Calculated properties

HSE06 run on rutile manganese dioxide, +1.5% biaxial strain in the (001) plane finished: lattice constant a = 4.434 Å, lattice constant c = 2.831 Å, density = 5.186 g/cm³, mean distance to the nearest neighbour = 1.869 Å, shortest distance from Mn to its first shell of neighbours = 1.869 Å, longest distance from Mn to its first shell of neighbours = 1.915 Å [experiment: unstrained MnO2 (rutile type, P42/mnm): a = 4.41, c = 2.88 Å (X-ray diffraction); unstrained MnO2 (rutile, P42/mnm): density = 5.026 g/cm³]
mBEEF run on trigonal Mg8SSe7 (P3m1, No. 156) finished: theoretical band gap = 3.84 eV
HSE06 run on trigonal MoPd3Si5 (P3m1, No. 156) finished: volume = 16.0 Å³ per atom
r2SCAN run on rhombohedral NaCrSe2 (R-3m, No. 166) finished: largest spin moment on one atom = 2.932 μB [experiment: ordered moment = 2.36 μB (for Cr, powder neutron diffraction)]
r2SCAN+D3(BJ) run on tetragonal C5H12O4 (I-4, No. 82), at 2 GPa finished: mean electron effective mass = 0.80 electron masses
r2SCAN+rVV10 run on trigonal Sn2TiSe6 (P-31m, No. 162) finished: theoretical band gap = 0.00 eV
r2SCAN run on CdSn4Se5 (I4/mmm) finished: density = 6.103 g/cm³, mean distance to the nearest neighbour = 2.832 Å, lattice constant a = 4.237 Å, lattice constant c = 29.76 Å, mean distance from the Se site to its 6 nearest neighbours = 2.990 Å
r2SCAN run on orthorhombic Cu4In3Sb (Cmmm, No. 65) finished: density = 7.732 g/cm³, mean distance to the nearest neighbour = 2.666 Å, lattice constant a = 6.355 Å, lattice constant b = 11.33 Å, lattice constant c = 4.298 Å, mean distance from the Cu site to its 6 nearest neighbours = 2.727 Å
r2SCAN run on orthorhombic TiTaRe3 (Fmm2, No. 42), -1.2% biaxial strain in the (001) plane finished: lattice constant a = 3.088 Å, lattice constant b = 4.466 Å, lattice constant c = 22.12 Å, density = 17.15 g/cm³, mean distance to the nearest neighbour = 2.675 Å, shortest distance from Ta to its first shell of neighbours = 2.715 Å
r2SCAN run on triclinic Ag4AlGa3Te8 (P1, No. 1) (remark: doubtful: it includes the strain energy of another functional's geometry) finished: formation energy = -0.31 eV per atom
r2SCAN run on ReSTe (F-43m), +2% biaxial strain in the (111) plane finished: theoretical band gap = 0.00 eV
r2SCAN+D3(BJ) run on CS2 (Cmce), at 0.5 GPa (remark: doubtful) finished: mean electron effective mass = 1.35 electron masses
HSE06 run on tetragonal Rb2SBr4 (I4/mmm, No. 139), +4.5% shear strain between [100] and [001] (remark: doubtful: two programs disagree under PBEsol) finished: hole mass (harmonic mean over directions) = 7.031 m_e
r2SCAN run on monoclinic Hf4CN3 (C2/c, No. 15), +3% shear strain between [010] and [100] finished: density of states within about 0.4 eV of the Fermi level = 0.253 states/eV per atom, energy relative to the unstrained cell = 5.935 meV/atom, shear stress = 5.374 GPa
PET-OMat-S (machine-learned potential) run on rhombohedral Ti5VAlC3 (R3m, No. 160), +1% uniaxial strain along [0001] finished: volume = 13.1 Å³ per atom
OFR2 run on monoclinic TaPtS2Se2 (P2/m, No. 10), at 4 GPa finished: density of states within about 0.2 eV of the Fermi level = 0.548 states/eV per atom
SevenNet-l3i5 (machine-learned potential) run on monoclinic HfZr2Pt4As4 (Pm, No. 6) finished: formation energy = -0.85 eV per atom
r2SCAN run on tetragonal Co5Pd4 (I4/mmm, No. 139) finished: density of states within about 0.2 eV of the Fermi level = 0.773 states/eV per atom, spin polarisation near the Fermi level = -68.27 %, largest spin moment on one atom = 2.094 μB
r2SCAN run on monoclinic Co4Ni3 (Cm, No. 8) finished: net magnetic moment = 1.33 μB per atom
PBEsol run on CaPdP (P63/mmc), +2% biaxial strain in the (10-10) plane finished: theoretical band gap = 0.00 eV
PBEsol run on orthorhombic NbB (niobium monoboride) (Pnma, No. 62) finished: elastic Debye temperature = 768.1 K [experiment: NbB (Cmcm): Debye temperature = 566 K (calorimetric, traces of Nb3B2, low-temperature specific heat)]
PET-OMat-S (machine-learned potential) run on monoclinic NiAgIr3 (Cm, No. 8) finished: formation energy = 0.20 eV per atom
rVV10 run on C32H22Br2O2 (P-1) finished: volume = 10.1 Å³ per atom [experiment: volume = 10.48 Å³/atom (153 K, diffraction)]
HSE06 run on monoclinic SnGe5 (P21/m, No. 11), +1% biaxial strain in the (001) plane finished: density of states within about 0.4 eV of the Fermi level = 0.028 states/eV per atom